Computed values

When RbKTe [F-43m] is calculated with GGA-PBEsol, the calculated density is 2.950 g/cm³, the mean NN distance is 3.586 Å, the a is 8.280 Å, the average bond length from K to its 4 closest atoms is 3.586 Å and the average bond length from Rb to its 4 closest atoms is 3.586 Å.
Experimentally, ZnO (Fm-3m) has a density of 6.91 g/cm³ (rock salt) and a = 4.28 Å (rock salt, high-pressure allotrope). When B1 zinc monoxide is calculated with GGA-PBEsol, the calculated density is 6.963 g/cm³, the mean NN distance is 2.133 Å, the a is 4.266 Å and the mean distance d_avg of the 6 nearest atoms from the Zn site is 2.133 Å.
Experimentally, unstrained NiSi2 (cubic, Fm-3m) has a density of 4.83 g/cm³ (298 K). When NiSi2 [Fm-3m] (-2.25% uniaxial strain along [001]) is calculated with GGA-PBEsol, the calculated density is 4.890 g/cm³, the mean NN distance is 2.332 Å, the d_min(Si–first shell) is 2.332 Å, the d_max from Si to its first coordination shell is 2.332 Å and the mean strain normal to the load axis is 0.992 %.
Experimentally, ScRu (Pm-3m) has a density of 7.4 g/cm³ (B2) and a = 3.203 Å (CsCl type). We ran GGA-PBEsol on B2 ScRu and found that its calculated density is 7.634 g/cm³, its mean NN distance is 2.743 Å, its a is 3.167 Å and its mean distance d_avg of the 8 nearest atoms from the Sc site is 2.743 Å.
In experiments on unstrained MgO (periclase, Fm-3m), the density is 3.6 g/cm³ (298 K). When magnesium monoxide (MgO) (-1.2% biaxial strain parallel to (001)) is calculated with GGA-PBEsol, the calculated density is 3.631 g/cm³, the mean NN distance is 2.083 Å, the d_min(Mg–first shell) is 2.083 Å, the d_max from Mg to its first coordination shell is 2.124 Å and the relative change in the (001) interplanar spacing is 0.765 %.
In the lab, TiPtSi (Pnma) shows a = 6.335, b = 3.801, c = 7.336 Å (powder XRD, on the paper's own axes). We ran GGA-PBEsol on TiPtSi [Pnma] and found that its calculated density is 10.32 g/cm³, its mean NN distance is 2.463 Å, its a is 6.302 Å, its lattice parameter b is 3.779 Å, its lattice constant c is 7.327 Å and its mean distance d_avg of the 15 nearest atoms from the Ti site is 2.934 Å.